1. LaRuAsO [P4/nmm]: DFT-HSE06 DOS within ~0.2 eV of EF 0.159 states/eV per atom
2. AuBiO2 [C2/m], neutral bismuth monovacancy (V_Bi), 32-atom cell, μi = μi(pure element): BEEF-vdW (remark: doubtful: it includes the strain energy of another functional's geometry) ΔEf 4.16 eV
3. Zn5S2SeTe2 [Cm]: DFT-HSE06 calculated largest energy gap near the Fermi level 2.017 eV, calculated highest occupied to lowest unoccupied eigenvalue gap 2.017 eV
4. In2GaAs2Sb [Pmm2], Sn substituting for Ga (next to 4 As), 1 in 4: MACE-MPA-0 (machine-learned potential) substitutional energy 0.78 eV
5. Pd6CuAl2 [Fmmm]: BLYP calculated band gap 0.00 eV
6. LaRhNiSnSb [P4/nmm], (100) surface, 8.8 Å film: HSE12s+SOC calculated band gap 0.00 eV
7. Mg9InSn2 [P4/mmm], lead at the indium position (Pb_In), 1 out of 4: DFT-HSE06 (remark: doubtful: it includes the strain energy of another functional's geometry) substitutional energy 0.01 eV
8. YHfSb, (100)-oriented film, around 8 Å in thickness, indices relative to the ordered structure's axes: DFT-PBEsol DOS within ~0.2 eV of EF 1.200 states/eV per atom
9. HfZrMoO6 [P1]: DFT-PBEsol average volume per atom 11.0 Å³ per atom
10. HfZrAuAg(110) surface [P4mm], film 4.9 angstroms in thickness: DFT-HSE06 (remark: doubtful: it includes the strain energy of another functional's geometry) surface energy 1.59 J/m2
11. Sn7Si5 [Pm], neutral tin-on-silicon antisite (Sn_Si) (site 4 of 5), 24-atom cell, Si-rich growth conditions: DFT-r2SCAN ΔEf -0.36 eV
12. MgCu3Zn9 [P-1], neutral copper monovacancy (V_Cu) (next to 10 Zn), 26-atom supercell: DFT-PBEsol DOS within ~0.4 eV of EF 0.264 states/eV per atom
13. Al2Te2BrI [Cm], arsenic at the tellurium position (As_Te) (site 1 of 2), 1 out of 12: r2SCAN+D3(BJ) substitutional energy 1.72 eV
14. RbCl2F(110) surface [P4/mmm], film 16.8 angstroms in thickness: DFT-r2SCAN EA 3.72 eV
15. FeRh2Ge, (100) film, about 8 Å thick (on the ordered crystal's own axes), with Mn for the outermost Fe: DFT-r2SCAN DOS within ~0.2 eV of EF 0.662 states/eV per atom, spin polarization around the Fermi energy -18.80 %, largest on-site spin moment 4.340 μB
16. V3Ag2SbS6 [P31m], Cl substituting for S (3-fold site), 1 in 18: DFT-r2SCAN substitutional energy -0.09 eV
17. FeCoSi(010) surface [Pnma], film 3.7 angstroms in thickness: DFT-PBEsol DOS within ~0.2 eV of EF 0.997 states/eV per atom, spin polarization around the Fermi energy -33.33 %, largest on-site spin moment 2.340 μB
18. RuIr4Co3 [P4/mmm]: DFT-PBEsol net magnetic moment μ 0.41 Bohr magnetons per atom
19. CaAl2Te4, (100)-oriented film, about 12 Å thick, orientation given in the ordered crystal's axes, with selenium in place of the outermost tellurium: DFT-HSE06 calculated direct gap Eg,dir 2.610 eV
20. SnHgS2(110) surface [P-1], film 9.2 angstroms in thickness: DFT-PBEsol DOS within ~0.2 eV of EF 0.190 states/eV per atom
21. ZrSnS4 [Pmc21]: r2SCAN+D3(BJ) calculated direct gap Eg,dir 0.990 eV
22. Mg2VI6 [P-31m], 2D sheet, 1L: HSE12 E_vac − E_VBM 6.94 eV
23. SrZn2Ge2(100) surface [P4/nmm], film 6.5 angstroms in thickness: DFT (LDA) calculated band gap 0.00 eV [experimental value: bulk SrZn2Ge2 (I4/mmm): band gap = 0 eV (metallic, no gap)]
24. orthorhombic perovskite LaMnO3: WC largest on-site spin moment 3.547 μB [experimental value: ordered moment = 3.87 μB (orthorhombic perovskite, powder, for Mn, earlier experiment)]
25. W4Rh5Zn [P4/mmm]: PET-MAD-S 1.6 (machine-learned potential) (remark: without LO-TO splitting) highest-frequency Γ mode without LO–TO splitting 236 cm-1
26. Ca2Pd2Ge(010) surface [C2/c], film 11.2 angstroms in thickness: rev-vdW-DF2 (remark: doubtful: it includes the strain energy of another functional's geometry) surface energy 1.15 J/m2
27. Bi2Te2Se(010) surface [P21/m], film 10.8 angstroms in thickness: DFT-r2SCAN (remark: doubtful: the cell's symmetry or starting geometry may have kept it from a lower structure) E_vac − E_VBM 5.29 eV
28. CaPd2GeSi(100) surface [I4mm], film 4.2 angstroms in thickness: DFT-r2SCAN (remark: doubtful) DOS within ~0.2 eV of EF 0.581 states/eV per atom
29. TiNbC [R3m], neutral interstitial titanium (Ti_i), 24-atom supercell: mBEEF DOS within ~0.4 eV of EF 0.591 states/eV per atom
30. Ca4MgIn3 [R-3m], tin at the indium position (Sn_In) (14-fold site), 1 out of 12: DFT-HSE06 substitutional energy -0.45 eV
31. TiS3 [Cmcm], 2D sheet, 1L: HLE17 EA 6.27 eV
32. FeNi2O4 [Fd-3m], magnesium at the nickel position (Mg_Ni), doped with 25% magnesium: TPSS DOS within ~0.4 eV of EF 0.571 states/eV per atom, spin polarization around the Fermi energy -2.38 %, net spin magnetisation per cell 11.05 μB, largest on-site spin moment 3.629 μB